Computed values

Task: estimate the MACE-MPA-0 (machine-learned potential) result for rock-salt zinc telluride (space group Fm-3m).
Answer: longitudinal speed of sound in a polycrystal 3.386 km/s, transverse speed of sound in a polycrystal 1.819 km/s and elastic Debye temperature 210.0 K
As measured, ZnTe (F-43m) has a longitudinal speed of sound of 3.8 km/s (298 K) and a Debye temperature of 225.3 K (from elastic constants, ultrasonic elastic constants at low temperature).

Q: What does PBEsol give for Fe<sub>2</sub>MnNi<sub>6</sub>Pt<sub>3</sub> (space group Pmm2)?
A: The magnetic moment is 1.21 μB per atom.

Q: What does r²SCAN give for A15 niobium-tin (at 6 GPa)?
A: The density of states within about 0.2 eV of the Fermi level is 1.360 states/eV per atom.

Task: estimate the PBE result for AuBr<sub>4</sub>Sc (space group C2/m).
Answer: calculated band gap 0.68 eV

Q: What does GFN1-xTB (tight binding) give for Al<sub>3</sub>As<sub>2</sub>Ga<sub>2</sub>P<sub>3</sub> (space group Cm) (-3% biaxial strain in the (100) plane)?
A: The volume is 21.2 Å³ per atom.

Task: estimate the PBE result for cubic indium phosphide (space group F-43m).
Answer: volume 26.3 Å³ per atom
In experiments on it, the volume is 25.41 Å³/atom (diffraction).

Task: estimate the PBEsol+SOC result for LiRuY<sub>2</sub> (space group Fm-3m).
Answer: density of states within about 0.2 eV of the Fermi level 0.634 states/eV per atom and mean Fermi velocity 4.494 10⁵ m/s

Q: What does GW (G₀W₀@PBE) give for B<sub>2</sub>CS (space group P3m1)?
A: The calculated band gap is 2.34 eV.

Q: What does GFN1-xTB (tight binding) give for ordered Ga<sub>0.5</sub>Al<sub>0.5</sub>As (space group P3m1)?
A: The volume is 22.8 Å³ per atom.

Task: estimate the PET-MAD-S 1.6 (machine-learned potential) result for zinc-blende indium antimonide (space group F-43m).
Answer: shear modulus (Hill average) 21.38 GPa, Young's modulus (Hill average) 55.28 GPa, elastic constant C11 62.62 GPa, elastic constant C12 35.39 GPa, elastic constant C44 28.94 GPa and Poisson's ratio (Hill average) 0.293
When it is measured, the shear modulus is 22.1 GPa (isotropic average of measured elastic constants), the Young's modulus is 61.9 GPa (zincblende, isotropic polycrystal average), the C11 is 64.72 GPa (single crystal, 300 K), the C12 is 36.7 GPa (single crystal, 298 K, adiabatic), the C44 is 30.2 GPa (cubic ZnS structure) and the Poisson's ratio is 0.27 (sphalerite).

Task: estimate the PBEsol result for calcium pyroniobate (space group Cmc2<sub>1</sub>).
Answer: density 4.435 g/cm³, mean distance to the nearest neighbour 1.977 Å, lattice constant a 3.872 Å, lattice constant b 26.31 Å, lattice constant c 5.556 Å and mean distance from the Ca site to its first shell of neighbours 2.643 Å
In experiments on Ca2Nb2O7 (phase not stated), the density is 4.496 g/cm³ (from XRD lattice parameters).

Q: What does PBE give for HfO<sub>8</sub>Sn<sub>3</sub> (space group Pmm2)?
A: The volume is 11.8 Å³ per atom.

Task: estimate the PBEsol result for Co<sub>3</sub>IrSi<sub>4</sub> (space group R3).
Answer: elastic constant C44 105.7 GPa, Poisson's ratio (Hill average) 0.311, longitudinal speed of sound in a polycrystal 6.634 km/s, transverse speed of sound in a polycrystal 3.472 km/s and elastic Debye temperature 515.3 K

Q: What does r²SCAN give for PdPt2Co3O6 (space group C2/m) (remark: doubtful)?
A: The density of states within about 0.4 eV of the Fermi level is 0.197 states/eV per atom.

Q: What does PBEsol give for Pb2BiNbO6 (space group Pmm2) (remark: doubtful)?
A: The hole mass (harmonic mean over directions) is 1.493 m_e.

Task: estimate the r²SCAN result for AlF<sub>5</sub>Ta (space group Immm) (+4.5% biaxial strain in the (001) plane).
Answer: density of states within about 0.2 eV of the Fermi level 0.651 states/eV per atom